Calculated properties

| formula | symmetry | system | experimental value | functional | remark | net moment [μB per atom] |
|---|---|---|---|---|---|---|
| Zn₂InFeO₅ | P6₃/mmc | - | - | PBE+U | - | 0.6 |
| MnFeTe₂ | P-3m1 | +0.5% isotropic strain within the (0001) plane | - | PBE | - | 1.2 |
| LiTi2Mn6O13 | R-3 | - | - | r2SCAN | - | 1.1 |
| SeVO₄F | C2/c | - | - | r2SCAN | - | 0.3 |
| CuCoCrO₄ | Cmcm | - | - | r2SCAN | - | 0.6 |
| HfZr₂VN₄ | P4mm | (001) plane strained biaxially by +2%, remaining dimensions unchanged | - | PBE | - | 0.2 |
| Co | Im-3m | - | saturation moment per atom = 1.41 μB (bcc) | PBEsol | - | 1.7 |
| NaCrSe₂ | R-3m | +3% shear deformation between [0001] and [1-100] | unstrained NaCrSe2 (R-3m): saturation moment per atom = 0.75 μB (single crystal, in a saturating field, 2 K, SQUID magnetometry) | PW91 | - | 0.8 |
| Bi₂TiCoO₆ | Fm-3m | - | - | HSE06 | doubtful: a missing or small moment may come from starting with too little spin, or none | 0.1 |
| NaMnInF₆ | P321 | - | - | r2SCAN | - | 0.6 |
| MnFeNi₆ | P4/mmm | - | - | PBE | - | 1.2 |
| MnFePtNi | P4mm | - | - | r²SCAN+rVV10 | - | 2.0 |
| MnVAsP | P3m1 | at a pressure of 1.5 GPa | - | PBEsol | - | 0.4 |
| CsTiSSe | Pmm2 | - | - | LDA | - | 0.2 |
| Ba₂Mn₂Sb₂O | P6₃/mmc | +2% isotropic strain within the (0001) plane | - | PBEsol | - | 1.4 |
| K2NiF4-type Sr₂RuO₄ | - | - | - | r2SCAN | - | 0.3 |
| TiWRuCo | P4mm | - | - | r2SCAN | - | 0.3 |
| Fe2Pt3Ni3 | P4mm | -1.5% biaxial strain in the (001) plane | - | PBEsol | - | 1.1 |
| Mn2SiGe | P21 | +1.12% shear strain between [100] and [010] | unstrained MnSi0.5Ge0.5 (alloy, B20 cubic chiral, P213): saturation moment per atom = 0.5 μB (high-field magnetization) | PBE | - | 0.5 |
| PdNi | R-3m | -1% isotropic strain within the (0001) plane | - | WC | - | 0.5 |
| CoBi₂O₆ | P1 | - | - | PBE+U | - | 0.2 |
| CoMnSb | I-4m2 | - | CoMnSb (Fm-3m): saturation moment per atom = 1.333 μB (magnetization) | vdW-DF-cx | not the ground state | 0.0 |
| AuCrS₂ | P-3m1 | cell parameters taken from AuCrSe₂ | - | PBE | - | 0.8 |
| L12 MnPt3 | Pm-3m | - | saturation moment per atom = 1.01 μB | PBE | - | 1.1 |
| L12 Fe3Ni | Pm-3m | -0.5% uniaxial strain along [001] | - | PBE | - | 1.7 |
| CoAu₂InP₇ | P2₁/m | - | - | PBE | - | 0.0 |
| HfMn₆Sn₆ | P6/mmm | +1.5% isotropic strain within the (0001) plane | - | LAK | - | 1.5 |
| MnFeCoNi | Amm2 | - | MnFeCoNi (fcc, Fm-3m): saturation moment per atom = 0.19 μB (as-cast, not at 0 K) | PBE | - | 2.1 |
| Fe4O3F5 | Amm2 | -1.5% uniaxial strain along [010] | - | PBEsol | - | 0.0 |
| NbReS₂Se₂ | P3m1 | - | - | PBE | - | 0.0 |
| H₁₂CuSnN₂O₆ | P-1 | -1.5% isotropic strain within the (100) plane | - | rev-vdW-DF2 | - | 0.0 |
| CrVS₄ | P-6m2 | (0001) plane strained biaxially by +1.5%, remaining dimensions unchanged | - | LDA | - | 0.0 |